{"compound": "SnGeSi2O8", "space_group": "Immm", "system": "+2% uniaxial strain along [100]", "method": "r2SCAN", "hole eff. mass (directional harmonic avg.) [m0]": 1.333, "E_strain [meV/atom]": 4.974, "uniaxial stress σ (positive in tension) [GPa]": 8.774}
{"compound": "MnPS3", "system": "ultrathin sheet, lattice fixed to that of MnPSe3", "method": "LDA", "electron affinity χ [eV]": 5.4}
{"compound": "LaGa2BO6", "space_group": "R32, No. 155", "method": "PBE", "a [Å]": 5.155, "c [Å]": 14.56, "mass density [g/cc]": 5.726, "mean nearest-neighbor separation [Å]": 1.755}
{"compound": "TaVSe5", "space_group": "Pm, No. 6", "method": "r2SCAN", "electronic DOS in a window of about ±0.2 eV centered on the Fermi energy [states/eV per atom]": 0.555}
{"compound": "Co2PBr", "space_group": "P-6m2, No. 187", "method": "rev-vdW-DF2", "atomic volume [Å^3/atom]": 18}
{"compound": "spinel Si3N4", "method": "r²SCAN+rVV10", "remark": "doubtful: it includes the strain energy of another functional's geometry", "ΔEf [eV atom⁻¹]": -1.2, "experimental value": "formation enthalpy = -776 kJ/mol (powder, oxide melt drop solution calorimetry)"}
{"compound": "AgCuCl2", "space_group": "P3m1", "system": "+3.6% biaxial strain in the (0001) plane, other dimensions held", "method": "GFN1-xTB (tight binding)", "lowest optical phonon frequency at Γ (imaginary shown as negative) [cm^-1]": 46.96}
{"compound": "HfTiO4", "space_group": "C2/m", "system": "-1.6% biaxial strain in the (001) plane", "method": "PBEsol", "average in-plane stress (tensile positive) [GPa]": -4.433}
{"compound": "Heusler MnCo2Sb", "space_group": "Fm-3m, No. 225", "method": "PW91", "net magnetic moment μ [μB per atom]": 1.5}
{"compound": "wurtzite CdTe", "system": "-0.5% (0001) biaxial strain", "method": "PBE0@PBE", "computed energy gap [eV]": 2.2, "experimental value": "CdTe (P63mc): band gap = 1.47 eV (film, UV-Vis absorption)"}
{"compound": "B3P2As", "space_group": "I-4m2, No. 119", "system": "uniaxial ε_[100] = +1%, ε⊥ = 0", "method": "r2SCAN", "mean nearest-neighbor separation [Å]": 1.991, "shortest As nearest-neighbour distance [Å]": 2.046, "distance from As to its farthest first-shell neighbor [Å]": 2.054}
{"compound": "TaW", "space_group": "Pm-3m", "method": "r2SCAN", "electronic DOS in a window of about ±0.2 eV centered on the Fermi energy [states/eV per atom]": 0.692, "average Fermi velocity [10⁵ m/s]": 7.074}
{"compound": "PbAsO3", "space_group": "Fm-3m, No. 225", "method": "PBEsol", "a [Å]": 7.910, "mass density [g/cc]": 8.861, "mean nearest-neighbor separation [Å]": 2.081, "shortest Pb nearest-neighbour distance [Å]": 2.798, "distance from Pb to its farthest first-shell neighbor [Å]": 2.798}
{"compound": "VNbC2", "space_group": "P-6m2, No. 187", "system": "-3% (0001) biaxial strain", "method": "PBE", "ε⊥ (normal to the (0001) plane) [%]": 1.241}
{"compound": "YScPb", "space_group": "I4/mmm", "system": "-2.25% biaxial strain in the (001) plane", "method": "r2SCAN", "electronic DOS in a window of about ±0.2 eV centered on the Fermi energy [states/eV per atom]": 1.190, "E_strain [meV/atom]": 12.75, "average in-plane stress (tensile positive) [GPa]": -3.478}
{"compound": "Ag2Ge2O3", "space_group": "R-3m, No. 166", "system": "P = 4.5 GPa", "method": "HSE06@PBE", "computed energy gap [eV]": 2.2}
{"compound": "CGeSi14", "space_group": "P-42m, No. 111", "method": "PBE", "mass density [g/cc]": 2.599, "mean nearest-neighbor separation [Å]": 2.239, "a [Å]": 5.350, "c [Å]": 10.66, "⟨d⟩ from the C site to its 4 NNs [Å]": 2.008}
{"compound": "bcc Sb", "method": "PBE", "computed energy gap [eV]": 0.0, "experimental value": "Sb (amorphous): band gap = 0.1 eV"}
{"compound": "HgSnNP", "space_group": "P-6m2, No. 187", "method": "LDA", "electronic DOS in a window of about ±0.2 eV centered on the Fermi energy [states/eV per atom]": 0.705, "average Fermi velocity [10⁵ m/s]": 3.657}
{"compound": "NaLiNi2O3", "space_group": "P212121, No. 19", "method": "PBE+U", "net magnetic moment μ [μB per atom]": 0.0}
{"compound": "HgZnSe2", "space_group": "R3m, No. 160", "method": "PBEsol", "lowest optical phonon frequency at Γ (imaginary shown as negative) [cm^-1]": 29.23}
{"compound": "AgLiTa2O6", "space_group": "Cmmm, No. 65", "system": "P = 12 GPa", "method": "SCAN", "average electron effective mass [m0]": 0.42}
{"compound": "Ag4CuNiSn2", "space_group": "Pm, No. 6", "method": "PBEsol", "ΔEf [eV atom⁻¹]": 0.0}
{"compound": "Li2NbBiO6", "space_group": "R3, No. 146", "system": "-0.8% strain applied along the [1-100] axis", "method": "PBEsol", "c [Å]": 14.30, "mass density [g/cc]": 5.815, "mean nearest-neighbor separation [Å]": 2.011, "shortest Bi nearest-neighbour distance [Å]": 2.068, "distance from Bi to its farthest first-shell neighbor [Å]": 2.203, "mean ε_trans [%]": 0.288}
{"compound": "RuPt2Ni", "space_group": "P4/mmm", "system": "-3.6% uniaxial strain along [110], other dimensions held", "method": "PBEsol", "mean nearest-neighbor separation [Å]": 2.573, "shortest Pt nearest-neighbour distance [Å]": 2.573, "distance from Pt to its farthest first-shell neighbor [Å]": 2.669}
{"compound": "rutile FeF2", "space_group": "P42/mnm", "method": "PBEsol", "computed energy gap [eV]": 0.2}
{"compound": "LiF2", "system": "ultrathin sheet", "method": "PBE+U", "vacuum work function [eV]": 9.8}
{"compound": "NiSb", "space_group": "F-43m, No. 216", "method": "PBEsol", "ΔEf [eV atom⁻¹]": 0.2, "experimental value": "NiSb (NiAs type, P63/mmc): formation enthalpy = -66.2 kJ/mol (298 K)"}
{"compound": "WMoS4", "space_group": "Cm, No. 8", "system": "-3.6% (100) biaxial strain, out-of-plane dimension fixed", "method": "GFN1-xTB (tight binding)", "hole eff. mass (directional harmonic avg.) [m0]": 0.833, "E_strain [meV/atom]": 32.82, "average in-plane stress (tensile positive) [GPa]": -9.161}
{"compound": "cubic perovskite SrCoO3", "space_group": "Pm-3m", "method": "PBEsol", "mass density [g/cc]": 6.035, "mean nearest-neighbor separation [Å]": 2.040, "a [Å]": 3.769, "⟨d⟩ from the Co site to its 6 NNs [Å]": 1.884, "experimental value": "density = 5.605 g/cm³ (perovskite, from unit-cell volume), a = 3.855 Å (cubic perovskite)"}
{"compound": "BaCaMg2Zn2", "space_group": "Amm2, No. 38", "method": "PBE", "ΔEf [eV atom⁻¹]": -0.1}
{"compound": "CdSnSe2", "space_group": "P-6m2", "method": "rVV10", "atomic volume [Å^3/atom]": 35}